Q: What does revPBE give for tetragonal yttrium niobate in P-4m2, #115 (external pressure of 3 GPa)?
A: The V/N is 11.9 Å³ per atom.
Measurements on YNbO4 (C2/c) at ambient pressure find a volume of 12.22 Å³/atom (diffraction).

Q: What does PET-OMat-S (machine-learned potential) give for monoclinic Cu4SnSiO8 in P2/m, #10 (under biaxial strain of -1.5% in the (001) plane)?
A: The V/N is 10.3 Å³ per atom.

Q: What does PET-MAD-S 1.6 (machine-learned potential) give for zinc blende gallium antimonide in F-43m, #216?
A: The V/N is 28.9 Å³ per atom.

Q: What does rigid-ion Morse (force field) give for orthorhombic GeSi2O6 in C222, #21 (under biaxial strain of +1.6% in the (010) plane)?
A: The V/N is 15.1 Å³ per atom.

Task: estimate the SevenNet-0 (machine-learned potential) result for trigonal GeZnO2 in P3m1, #156.
Answer: V/N 14.7 Å³ per atom

Task: estimate the PET-OMat-S (machine-learned potential) result for orthorhombic CrMnS4 in Cmmm, #65 (remark: not the ground state).
Answer: V/N 17.6 Å³ per atom

Task: estimate the GFN1-xTB (tight binding) result for CuPt-ordered GaAlAs2 in R3m.
Answer: V/N 22.8 Å³ per atom

Q: What does DFT-LDA give for Ce3Ga in Pm-3m?
A: The V/N is 22.4 Å³ per atom.

Q: What does DFT (PBEsol) give for tetragonal GaInAs2 in P4/mmm, #123?
A: The V/N is 20.8 Å³ per atom.

Q: What does PET-OMat-S (machine-learned potential) give for hexagonal HfCo6Ge6 in P6/mmm, #191 (under biaxial strain of +1.2% in the (0001) plane)?
A: The V/N is 13.4 Å³ per atom.

Task: estimate the PET-OMAD-S (machine-learned potential) result for rhombohedral Ni6Al7In2 in R3, #146 (uniaxially strained by +1.2% along [1-100]).
Answer: V/N 14.4 Å³ per atom

Q: What does PBE+D4 give for orthorhombic LaSbN2Cl2 in Pmm2, #25?
A: The V/N is 22.5 Å³ per atom.